Simulation summary

GGA-PBE run on TiNiSi in P4/nmm, (100) surface, 3.6 Å film finished: work function φ = 4.16 eV
HSEsol run on (0 1 0) Al5 As3 P1 Sb1 surface in Imm2, No. 44, 8.2 Å film finished: CBM depth below vacuum = 4.06 eV
RPBE+D3 run on (0001) α-quartz silicon dioxide surface in P3221, No. 154, 7.4 Å film finished: calculated direct band gap = 3.695 eV; vs experiment: bulk SiO2 (P42/mnm): optical gap = 8.75 eV (single crystal, 290 K, optical absorption threshold)
GGA-PBEsol run on (10-10) Ti1 Zr1 surface in P-3m1, No. 164, 10.5 Å film finished: work function φ = 3.92 eV
PBE+D2 run on nickel monotelluride, (10-10) surface slab, about 14 Å thick finished: average DOS within approximately ±0.2 eV of the Fermi level = 0.614 states/eV per atom
WC run on lanthanum(III) chloride in P-3, No. 147, Se atom occupying a Cl lattice site (Se_Cl), 1 in 18 (remark: doubtful: it includes the strain energy of another functional's geometry) finished: substitution energy E_sub = 3.09 eV
GGA-PBE run on Cd1 Ni1 O6 Ti2 in R3, No. 146, Bi atom occupying a Cd lattice site (Bi_Cd), 1 in 4 finished: substitution energy E_sub = 0.65 eV
r2SCAN+D3(BJ) run on (0 0 1) B1 caesium chloride surface, 3.5 Å film finished: VBM depth below vacuum = 5.94 eV; vs experiment: CsCl (Pm-3m): ionisation energy = 7.71 eV (photoelectric threshold)
GGA-PBEsol run on (0001) hcp ruthenium metal surface in P63/mmc, No. 194, 10.6 Å film finished: work function φ = 5.07 eV; vs experiment: work function = 5.52 eV (single crystal, (0001) face, photoemission)
GGA-PBEsol run on LaNi4Pt in Cmmm finished: net magnetization = 0.20 Bohr magnetons per atom
GGA-PBE run on (11-20) Al1 Cu2 Ga1 O4 surface in P-3m1, No. 164, 7.4 Å film finished: calculated band gap E_g = 0.87 eV; vs experiment: bulk CuAl0.5Ga0.5O2 (alloy, R-3m): band gap = 2.84 eV (optical absorption)
GGA-PBEsol run on As1 B1 In1 P1 in P3m1, No. 156 finished: V/N = 19.0 Å³/atom
HSE06@PBE run on B2 N1 P1, (11-20) surface slab, about 7 Å thick (on the ordered crystal's own axes), with Sb for the outermost P finished: CBM depth below vacuum = 3.57 eV
GGA-PBE run on Ge1 O6 Si2 in C2, No. 5, Ga atom occupying a Si lattice site (Ga_Si), 25% Ga finished: total magnetic moment per cell = 1 μ_B, maximum spin magnetic moment on a single atom = 0.184 μ_B
GGA-PBE run on Pd2 Se3 Te1 in P21, No. 4, neutral Pd vacancy defect (Vac_Pd) (next to 4 Se), 24-atom cell, from the pure elements finished: E_f = 1.85 eV
r2SCAN+D3(BJ) run on W2Mo2S7Te in P3m1 finished: lattice constant a = 3.209 angstrom, c-axis length = 25.20 angstrom
GGA-PBE run on Mg1 O4 Zn3 in Pm-3m, No. 221, neutral Mg on the Zn site (Mg_Zn), 32-atom cell finished: average displacement of first-nearest-neighbor atoms away from the defect site = -0.027 angstrom, largest host-atom relaxation distance = 0.029 angstrom
GGA-PBE run on MoSi2-type Au2Al (remark: doubtful: it includes the strain energy of another functional's geometry) finished: ΔE_f = -0.29 eV per atom; vs experiment: Au2Al (γ): formation enthalpy = -104.7 kJ/mol
GGA-PBEsol run on lead(II) selenide, (001) surface slab, about 9 Å thick, with Mg for the outermost Pb finished: CBM depth below vacuum = 4.74 eV
DFT-LDA run on (11-20) Al1 As1 In1 P1 surface in P3m1, No. 156, 8.2 Å film finished: calculated band gap E_g = 1.59 eV
BLYP run on As1 Mn1 S3, two-dimensional structure (remark: not the ground state) finished: net magnetization = 0.40 Bohr magnetons per atom
DFT-LDA run on hcp Ag in P63/mmc, (0001) surface, 9.6 Å film finished: average DOS within approximately ±0.2 eV of the Fermi level = 0.308 states/eV per atom
r2SCAN+D3(BJ) run on Hf1 Pt1 S2 Se2 in Pm, No. 6, two-dimensional structure, 2 layers finished: cleavage energy = 0.40 J/m2
r2SCAN meta-GGA run on N5 Ti8 in P-4m2, No. 115, C atom occupying a N lattice site (C_N) (site 2 of 4), 1 in 10 finished: average DOS within approximately ±0.4 eV of the Fermi level = 0.533 states/eV per atom